Sr2CrO3 (Imm2, orthorhombic) was studied in r2SCAN+U, where its formation energy equals -2.71 eV/atom. Ta3Co2 (P4/mbm, tetragonal) was studied in r2SCAN meta-GGA, where its formation energy equals -0.01 eV/atom. BaSrI4 (P2_1/m, monoclinic) was studied in HSEsol, where its formation energy equals -1.96 eV/atom. NaBC (P63/mmc) was studied in r2SCAN+rVV10, where its formation energy equals -0.13 eV/atom. Ba2RhH5 (I4mm, tetragonal) was studied in r2SCAN meta-GGA, where its formation energy equals -0.64 eV/atom. Within r2SCAN meta-GGA, lanthanum manganite (Imma, orthorhombic) is found to have a formation energy of -3.01 eV/atom. In experiments on LaMnO3 (Pnma), the formation enthalpy is -1425 kJ/mol (298.15 K, experimental standard enthalpy). Pd3Te4 (R-3m, rhombohedral) was studied in r2SCAN+rVV10, where its formation energy equals -0.31 eV/atom. Ca3Zn5Ge (Ima2, orthorhombic) was studied in DFT (PBEsol), where its formation energy equals -0.38 eV/atom. NaNiTc2O6 (C2/m, monoclinic) was studied in r2SCAN+U, where its formation energy equals -1.59 eV/atom. Li2Pd2Sn (P-3m1, trigonal) was studied in r2SCAN meta-GGA, where its formation energy equals -0.44 eV/atom. Within r2SCAN meta-GGA, dysprosium arsenate (I4_1/amd, tetragonal) is found to have a formation energy of -2.63 eV/atom. Within r2SCAN+rVV10, Li2Al2SeSCl4 (P1, triclinic) is found to have a formation energy of -1.69 eV/atom. barium cadmium tantalate (P-3m1, trigonal) was studied in r2SCAN meta-GGA, where its formation energy equals -3.06 eV/atom. Within r2SCAN meta-GGA, Mn5Ge2P (Cmcm, orthorhombic) is found to have a formation energy of -0.27 eV/atom. MgFeB4 (Pbam, orthorhombic) was studied in r2SCAN meta-GGA, where its formation energy equals -0.23 eV/atom. Rb2NaSc(BO3)2 (P-3m1) was studied in r2SCAN meta-GGA, where its formation energy equals -2.64 eV/atom.